{"formula": "SiGeO4", "sg": "P21", "xc": "PBEsol", "volume [Å³/atom]": 16}
{"formula": "CaCdNi₅Zn₅", "sg": "#156", "xc": "r2SCAN", "volume [Å³/atom]": 14}
{"formula": "wurtzite ZnO", "sg": "P63mc", "xc": "PBEsol", "volume [Å³/atom]": 12, "experiment": "volume 11.80 Å³/atom (diffraction)"}
{"formula": "Ti₂TaNbCo₁₂", "sg": "#139", "xc": "RPBE", "volume [Å³/atom]": 12}
{"formula": "Ag₅PS₄Cl₂", "sg": "#38", "xc": "r2SCAN", "volume [Å³/atom]": 22, "experiment": "volume 21.53 Å³/atom (diffraction)"}
{"formula": "L10 PdPt", "sg": "P4/mmm", "xc": "PBE", "volume [Å³/atom]": 15}
{"formula": "Zn₃Ag₅", "sg": "#38", "xc": "PBEsol", "volume [Å³/atom]": 16}
{"formula": "cubic sodium molybdate", "xc": "PET-MAD-S 1.6 (machine-learned potential)", "volume [Å³/atom]": 13, "experiment": "volume 13.50 Å³/atom (298 K, diffraction)"}
{"formula": "Co₂PtPdNi₈", "sg": "#6", "xc": "EAM (force field)", "volume [Å³/atom]": 12}
{"formula": "Ba₄HfTiZr₂O₁₂", "sg": "#139", "xc": "MACE-MPA-0 (machine-learned potential)", "volume [Å³/atom]": 15}
{"formula": "AlGa₂N₃", "sg": "#164", "xc": "PET-OMAD-S (machine-learned potential)", "volume [Å³/atom]": 9}
{"formula": "Cd₂HgZn₂S₅", "sg": "#160", "xc": "PET-MAD-S 1.6 (machine-learned potential)", "volume [Å³/atom]": 23}
{"formula": "silicon carbide", "sg": "#45", "xc": "PET-OMat-S (machine-learned potential)", "volume [Å³/atom]": 10, "experiment": "SiC (R3m): volume 10.34 Å³/atom (diffraction)"}
{"formula": "NaBiSeTe", "sg": "#160", "xc": "PBE", "volume [Å³/atom]": 30}
{"formula": "L10 AuCu", "sg": "P4/mmm", "xc": "PET-OMAD-S (machine-learned potential)", "volume [Å³/atom]": 14, "experiment": "volume 14.39 Å³/atom (diffraction)"}
{"formula": "tetragonal tin monoxide", "xc": "PBE+D3(BJ)", "volume [Å³/atom]": 17, "experiment": "volume 17.46 Å³/atom (diffraction)"}